Calculated properties

Bi5Zr2O12 (space group No. 12) | r²SCAN (remark: the magnetic order is undecided) | largest atom-resolved magnetic moment 0.15 Bohr magnetons | magnetization 0.04 T | magnitude of the spin polarisation P at the Fermi energy 5 % | energy advantage of parallel spin alignment over the best alternative arrangement 4 meV per magnetic atom
In4Se3S (space group Cm) | HSE | calculated band gap 1.29 eV
Zr3NbC4 (space group No. 166), (01-18) slab | r²SCAN | work function 3.68 eV
MgCd2Te3 (space group No. 44), temperature: 300, mass of: Cd, mass: 200.6 | Boltzmann equation in r2SCAN+rVV10, with Cd's mass set to 200.6 | κ_l,avg (300 K, BTE, r2SCAN, mass of one element modified) 3.20 W/m·K | lattice thermal conductivity along the most conductive direction at 300 K (BTE, r2SCAN, atomic mass of one element changed) 3.55 W/m·K | lattice thermal conductivity along the least conductive direction at 300 K (BTE, r2SCAN, one element's atomic mass modified) 2.78 W/m·K | r2SCAN-BTE phonon thermal conductivity anisotropy factor (highest/lowest direction) at 300 K after changing the atomic mass of one element 1.28 | isotopically pure average lattice thermal conductivity at 300 K (r2SCAN, BTE, one element's mass changed) 3.24 W/m·K | mean phonon Γ/ω at 300 K (r2SCAN BTE, atomic mass of one species altered) 2.17 %
Fe2MoAl (space group Fm-3m) | r2SCAN, Reuss's bound at 300 K | bulk modulus (Reuss bound) at 300 K calculated with r²SCAN 147.9 GPa
Ti2Sn (space group P63/mmc), (21-30) surface | r2SCAN+rVV10 | surface energy σ 1.78 J m⁻²
BaCaHf2O6 (space group No. 107) | r2SCAN+rVV10 | magnetization M 0.00 Bohr magnetons per atom
SrCdIn (space group C2/m) | phonons alone in r2SCAN, at 300 K | r2SCAN electron mean free path at 300 K 8.2 nm
In2Se3 (space group Cc) | AMSET without the carriers' screening of phonons (r2SCAN's bands fitted to HSE06's, with spin-orbit coupling) | polar optical phonon (POP) fraction of intrinsic hole scattering at 600 K 90 % | AMSET peak σS² along the most favorable axis divided by σS² along the least favorable axis at equal p-type doping and 600 K 6.3 | doping-optimised p-type AMSET power factor along the most favourable axis at 600 K 6.9 μW/(cm K²) | σ (p = 10¹⁹ cm⁻³, 600 K, AMSET) 9 S/cm | AMSET carrier mobility at a p-type doping level of 10¹⁹ cm⁻³ and T = 600 K 6 cm2/V·s
half-Heusler MgPdSb (space group No. 216) | the bands' velocities (r2SCAN, with PBEsol's spin-orbit correction) | ħω_p (r²SCAN) 6.05 eV
CuZn2V2O8 (space group No. 2) | Boltzmann equation in r2SCAN+U (remark: without scattering by spins) | maximum-to-minimum directional phonon thermal conductivity ratio at 300 K from r²SCAN+U 1.93 | lattice thermal conductivity along the least conductive direction at 300 K (r2SCAN+U) 3.88 W/m·K | average lattice thermal conductivity at 300 K from the Boltzmann transport equation with r2SCAN+U 5.78 W/m·K
monoclinic zinc diarsenide | r²SCAN | heat of formation -0.22 eV/atom [lab value: formation enthalpy = -73.61 kJ/mol, or -0.2543 eV/atom (emf of a molten-salt cell)]
CaMgS2 (space group No. 166) | Boltzmann equation in r2SCAN+rVV10 | Wigner coherence term as a fraction of the total lattice thermal conductivity at 300 K (r2SCAN, Boltzmann transport) 2.28 % | κ_L,max/κ_L,min at 300 K (r2SCAN, BTE) 1.17 | lowest principal lattice thermal conductivity at 300 K from the phonon Boltzmann equation with r2SCAN force constants 10.32 W/m·K | ⟨Γ/ω⟩ (phonon BTE, r2SCAN, 300 K) 1.19 % | lattice thermal conductivity (κ_xx + κ_yy + κ_zz)/3 at 300 K (r2SCAN, BTE) 10.89 W/m·K
CaAg2Ga (space group Pnma), (001) surface | r²SCAN | surface energy σ 0.91 J m⁻²
CdMn4Se8 (space group No. 216), (100) slab | r²SCAN | surface energy σ 0.24 J m⁻²
Sn4Sb3 (space group No. 166) | Eliashberg theory (on r2SCAN's linear response, with PBEsol's spin-orbit correction) | electronic heat capacity coefficient calculated with r2SCAN, after any correction for spin-orbit interaction 7.35 mJ/(mol K²) | anisotropic Eliashberg Tc with the r2SCAN functional (incl. SOC correction, if any) 0.5 K | λ 0.47 | superconducting transition temperature from isotropic Eliashberg theory 0.5 K | London magnetic penetration depth of the defect-free crystal (r2SCAN plus any SOC correction) 43 nm | r2SCAN superconducting coherence length in the clean limit, including any spin-orbit correction 2017 nm
tribarium silicate (Ba3SiO5) (space group No. 140) | r²SCAN | cell volume per atom 16.7 A^3/atom [lab value: volume = 16.62 Å³/atom (diffraction)]
Sc4NiGe8 (space group No. 25) | GGA-PBEsol | heat of formation -0.65 eV/atom
AgGa5Se8 (space group No. 111) | DD-RSH-CAM with spin-orbit coupling | calculated band gap 1.83 eV
Y2Fe2Si2C (space group No. 12) | GGA-PBEsol | bulk modulus 139 GPa
scheelite zirconium germanate | r2SCANh | high-frequency dielectric constant 4.31 | frequency of the lowest Γ-point optical mode 173 cm⁻¹ | highest Γ-point phonon frequency including LO–TO splitting 850 cm⁻¹
In3CrO6 (space group No. 206), gap: own, wavelength: 589, thickness: 500 | r2SCAN+U with independent particles and r2SCAN+U's gap, where absorption reaches 1 per μm (remark: 1.00 eV above the gap) | absorption onset (α = 1 μm⁻¹) 3.13 eV
SrSc2O4 (space group Pnma), temperature: 300, grain: 20, mass of: Sr, mass: 40.1 | Boltzmann equation in r2SCAN, with Sr's mass set to 40.1 | off-diagonal share of the phonon thermal conductivity at 300 K from r2SCAN Boltzmann transport with one atomic species assigned a different mass 8.17 % | four-phonon contribution to the total scattering rate of heat-carrying phonons at 300 K with one element's mass modified (BTE, r2SCAN) 4.4 % | mean free path Λ_50 at which the normalized cumulative κ_lat reaches 0.5 (r²SCAN BTE, one element's mass modified, T = 300 K) 25.6 nm | lattice thermal conductivity along the a axis at 300 K from the Boltzmann transport equation in r2SCAN with the atomic mass of one element changed 6.63 W/m·K | phonon thermal conductivity along the b axis at T = 300 K from r²SCAN Boltzmann transport calculations with the mass of one atomic species modified 12.93 W/m·K | κ_L along c at 300 K (r2SCAN BTE, mass of one atomic species changed) 6.28 W/m·K
MgSiAsP (space group No. 9), temperature: 300, mass of: Mg, mass: 9.0 | Boltzmann equation in r2SCAN+rVV10, with Mg's mass set to 9 | off-diagonal share of the phonon thermal conductivity at 300 K from r2SCAN Boltzmann transport with one atomic species assigned a different mass 0.00 % | four-phonon contribution to the total scattering rate of heat-carrying phonons at 300 K with one element's mass modified (BTE, r2SCAN) 7.0 % | mean free path Λ_50 at which the normalized cumulative κ_lat reaches 0.5 (r²SCAN BTE, one element's mass modified, T = 300 K) 235.4 nm | lattice thermal conductivity along the a axis at 300 K from the Boltzmann transport equation in r2SCAN with the atomic mass of one element changed 21.93 W/m·K | phonon thermal conductivity along the b axis at T = 300 K from r²SCAN Boltzmann transport calculations with the mass of one atomic species modified 20.60 W/m·K | κ_L along c at 300 K (r2SCAN BTE, mass of one atomic species changed) 22.23 W/m·K